First-principles data

Formula  Space group  Case  experiment  Theory  Remark  Result
CuNb2Sb3  P-4m2  -  -  HSE06  -  density of electronic states g(E) within roughly 0.2 eV on either side of the Fermi level 0.389 states/eV per atom
SrFeIrP2  I-4m2  -  -  PBEsol  -  V/N 17.2 Å³/atom
Sr2LaYAg2Se6  Cm  -  -  SevenNet-l3i5 (machine-learned potential)  without LO-TO splitting  top zone-centre optical mode 180 cm⁻¹
W2GeSi3  P4/nmm  -  -  PBEsol  -  ΔEf -0.33 eV per atom
infinite-layer LaNiO2  -  biaxial ε∥ = -1.6%, (001) plane  -  HSEsol  doubtful  lowest zone-centre optic mode frequency (negative when imaginary) -162.2 cm⁻¹
PbHg2ZnTe4 (lead mercury zinc telluride)  P-4m2  -  -  MS-B86bl  doubtful: the gap is so narrow that the bands may be inverted  orientationally averaged effective hole mass (harmonic average) 0.219 mₑ
Ti-Ir compound Ti4Ir  I4/m  -  -  r2SCAN  without LO-TO splitting  top zone-centre optical mode 279 cm⁻¹
B2PAs  Pmc21  -  -  HSE06  -  cell parameter a 3.268 Å; b lattice parameter 5.664 Å; cell length c 5.416 Å; mass density 4.225 g cm⁻³; mean NN distance 1.980 Å; d_min(As–first shell) 2.042 Å
chalcopyrite silver aluminium sulfide  -  biaxial ε∥ = +2.4%, (001) plane  unstrained AgAlS2 (I-42d): volume 20.80 Å³/atom (diffraction)  PBEsol+D3(BJ)  -  V/N 20.5 Å³/atom
AlGaO2Cl2  Pmm2  -  -  LDA  -  orientationally averaged effective hole mass (harmonic average) 1.978 mₑ; Voigt–Reuss–Hill shear modulus 38.50 GPa; E_VRH 94.42 GPa; Poisson's ratio (Hill) 0.226
LaNiZnGe2 (lanthanum nickel zinc germanide)  I-4m2  -  -  PBEsol  -  elastic stiffness c33 167.8 GPa; elastic stiffness c44 39.53 GPa; isotropically averaged Drude plasma energy 3.852 eV; Drude ħω_p (ab-plane component) 4.070 eV; ωp ∥ c 3.373 eV; orientation-averaged ρλ product 20.15 10⁻¹⁶ Ω m²
InGa3AlAs5 (indium gallium aluminum arsenide)  Imm2  -  -  PBEsol  -  V/N 23.7 Å³/atom
Ta-Cu-Sn compound Ta6CuSn  Pm-3  -  -  PBEsol  doubtful: the average over energy may be far from the value at the Fermi level itself, and can even change the other way  density of electronic states g(E) within roughly 0.2 eV on either side of the Fermi level 1.352 states/eV per atom
CsRbN3I  P4212  -  -  r2SCAN  doubtful  orientationally averaged effective hole mass (harmonic average) 3.995 mₑ
NaS  R3m  -  NaS (R-3m): volume 26.23 Å³/atom (diffraction)  HSE06  -  V/N 22.8 Å³/atom
lutetium(III) sulfide  P21/m  -  -  PBEsol  -  ΔEf -2.01 eV per atom
W-Co compound W2Co  Fmmm  -  -  PBEsol  -  ΔEf 0.07 eV per atom
MgGa5O8 (magnesium gallium oxide)  F-43m  -  -  MACE-MPA-0 (machine-learned potential)  -  polycrystalline longitudinal sound velocity 6.495 km/s; vt (polycrystal) 3.494 km/s; Debye temperature ΘD from the average sound velocity 523.8 K
Al4AsSb3  Amm2  at 3 GPa  -  DD-RSH-CAM  -  calculated Eg^dir 1.129 eV
B3GaN4  P3m1  -  -  N12  -  lowest zone-centre optic mode frequency (negative when imaginary) 161.1 cm⁻¹
Zr-Ti-Cu compound ZrTiCu  P4/mmm  -  -  r2SCAN-L  -  V/N 17.4 Å³/atom
YSi2TaO8  I-4  -  -  r2SCAN+rVV10  -  ΔEf -3.25 eV per atom
Be4Te3Se  Amm2  -  -  RS-DDH  -  calculated Eg^dir 2.941 eV
Cs3AuBr2  I4/mmm  on the lattice of Cs3AuI2  -  DD-RSH-CAM  -  calculated Eg^dir 4.805 eV
CsMgTlF4 (cesium magnesium thallium fluoride)  I4mm  -  -  AK13  -  relative permittivity εr (electronic contribution, averaged over directions) 2.419; polarization-averaged long-wavelength refractive index 1.555; refractive index difference ne − no -0.044
Zr2As (zirconium arsenide)  I4/mmm  +2% [001] uniaxial strain  -  PET-OMAD-S (machine-learned potential)  -  V/N 19.4 Å³/atom
MgHgS2 (magnesium mercury sulfide)  R-3m  -  -  WC  -  lowest zone-centre optic mode frequency (negative when imaginary) 82.05 cm⁻¹
TiSn3S3Se5  P3m1  +1.6% [1-100] uniaxial strain, lateral dimensions fixed  -  PET-MAD-S 1.6+D3(BJ) (machine-learned potential)  -  E_strained − E_unstrained 2.143 meV per atom; uniaxial tensile stress (negative in compression) 1.753 GPa
Ag2CdSiS2Te2  Fmm2  -  -  LDA  doubtful: it includes the strain energy of another functional's geometry  ΔEf -0.24 eV per atom
MgSnO3  P21/m  +3% biaxial strain in the (001) plane, other dimensions held  -  SOGGA11-X  -  calculated Eg^dir 5.294 eV
SnInPSe  P3m1  -  -  PET-OMAD-S+D3(BJ) (machine-learned potential)  -  ΔEf -0.19 eV per atom
In3AlSb2As2  C2  -  -  PBEsol  -  incompressibility 51 GPa